DFT results

formula, symmetry, case, measured, theory, remark, result
AgHf2LaO6, P4/mmm, -, -, SCAN, doubtful, hole effective mass (harmonic mean over directions) 1.753 m0
Al4As3P, P3m1, -, -, LDA, -, hole effective mass (harmonic mean over directions) 0.313 m0
WMoSe4, P-6m2, +1.5% biaxial strain in the (0001) plane, -, PBE+D3(BJ), -, hole effective mass (harmonic mean over directions) 0.799 m0; E(ε) − E(0) 5.920 meV per atom; mean biaxial stress (tension positive) 3.219 GPa
MoS2Se2W, P-6m2, uniaxial strain ε = +0.5% along [1-100], -, GFN1-xTB (tight binding), doubtful: it relaxed to a cell whose proportions differ from the given one's by over 8%, "hole effective mass (harmonic mean over directions) 1.086 m0; E(ε) − E(0) 0.218 meV per atom; uniaxial stress (+ tensile, − compressive) 0.777 GPa"
HgS2Zn, P3m1, +1% biaxial strain parallel to (11-20), -, PBE, -, hole effective mass (harmonic mean over directions) 0.192 m0
HfS6SnZr, P3m1, same cell size and shape as HfZrSnSe6, -, PBE+D3(BJ), -, hole effective mass (harmonic mean over directions) 1.071 m0
O4SiSn, P2, uniaxial strain ε = +2% along [010], -, PBEsol, -, "hole effective mass (harmonic mean over directions) 4.928 m0; E(ε) − E(0) 0.299 meV per atom; uniaxial stress (+ tensile, − compressive) 0.644 GPa"
niobium oxytrichloride, P-42_1m, "+3.6% strain along [100], no Poisson relaxation", -, r²SCAN+D3(BJ), doubtful, hole effective mass (harmonic mean over directions) 3.251 m0
Al3PAsSb, P3m1, -, -, PBEsol, -, hole effective mass (harmonic mean over directions) 0.244 m0
Cs2Mg3N2S, P6/mmm, -, -, LDA, doubtful: the gap is so narrow that the bands may be inverted, hole effective mass (harmonic mean over directions) 0.329 m0
GeO8TiZr2, Cm, at 10 GPa, -, LAK, doubtful, hole effective mass (harmonic mean over directions) 7.339 m0
InN2Sc, P4/mmm, -, -, PBEsol, doubtful, hole effective mass (harmonic mean over directions) 0.532 m0
KYHf2O6, Amm2, on the lattice of KLaHf2O6, -, PBEsol, -, hole effective mass (harmonic mean over directions) 1.611 m0
Bi4BrCl3O4, Amm2, +1.5% biaxial strain parallel to (001), -, vdW-DF2, doubtful, hole effective mass (harmonic mean over directions) 3.027 m0
Al2AsInP2, P3m1, shear strain of +1.12% between the [1-100] and [11-20] directions, -, PBE+D3(BJ), -, hole effective mass (harmonic mean over directions) 0.221 m0
Ag2O6SbTa, R-3, -, -, r2SCAN, -, hole effective mass (harmonic mean over directions) 1.964 m0
Hf3Si3N8, Pm, -, -, PW91, doubtful, hole effective mass (harmonic mean over directions) 1.793 m0
HgPbSSe, P3m1, -, -, LDA, -, hole effective mass (harmonic mean over directions) 0.664 m0
half-Heusler GeNiTi, F-43m, -, -, PBE, -, hole effective mass (harmonic mean over directions) 0.878 m0; G_H 82.66 GPa; isotropic Young's modulus in the Voigt–Reuss–Hill (VRH) scheme 208.3 GPa; C11 237.8 GPa; C12 98.20 GPa
Ba2ScTaO6, P4/mmm, -, -, PBEsol, -, hole effective mass (harmonic mean over directions) 1.565 m0
Cr2FeKO8, C2/m, -1% biaxial strain parallel to (001), -, PBE, -, hole effective mass (harmonic mean over directions) 2.744 m0; largest local magnetic moment (spin contribution) 3.876 μB; E(ε) − E(0) 1.032 meV per atom; mean biaxial stress (tension positive) -0.833 GPa
Cu2GaO4Sc, P-3m1, at 12 GPa, -, PBE, doubtful, hole effective mass (harmonic mean over directions) 0.976 m0
BiBr2CuI2, P2/m, at 6 GPa, -, LDA (VWN), doubtful, hole effective mass (harmonic mean over directions) 0.698 m0
Ba2LaNbO6, C2/m, -1.2% biaxial strain parallel to (001), -, PBE, doubtful, hole effective mass (harmonic mean over directions) 3.106 m0
O2PbSeZr, P4mm, -2% biaxial strain parallel to (100), -, PBE, -, hole effective mass (harmonic mean over directions) 0.546 m0; E(ε) − E(0) 7.304 meV per atom; mean biaxial stress (tension positive) -2.926 GPa
LiCdF3, Pm-3m, -, -, r2SCAN, doubtful, hole effective mass (harmonic mean over directions) 2.207 m0
InGa3SeS3, P3m1, -, -, optB88-vdW, -, hole effective mass (harmonic mean over directions) 0.271 m0
potassium hexabromoselenate, Fm-3m, -, -, LDA, doubtful, hole effective mass (harmonic mean over directions) 0.827 m0
BaC2Cl2N2PbS2, Pm, uniaxial strain ε = -0.8% along [010], -, WC, doubtful, hole effective mass (harmonic mean over directions) 0.920 m0
perovskite thallium manganese fluoride, -, "+2.25% strain along [001], no Poisson relaxation", "unstrained TlMnF3 (Pm-3m): ordered moment 4.9 μB (for Mn, neutron powder diffraction)", PBE, -, "hole effective mass (harmonic mean over directions) 3.321 m0; largest local magnetic moment (spin contribution) 4.415 μB; E(ε) − E(0) 1.780 meV per atom; uniaxial stress (+ tensile, − compressive) 2.001 GPa"
Ba2O9PbSn3, P4/mmm, "+3% strain along [100], no Poisson relaxation", -, PBE, doubtful, hole effective mass (harmonic mean over directions) 1.172 m0
K2BiSbS4, C2/m, -, -, PBEsol, doubtful, hole effective mass (harmonic mean over directions) 2.056 m0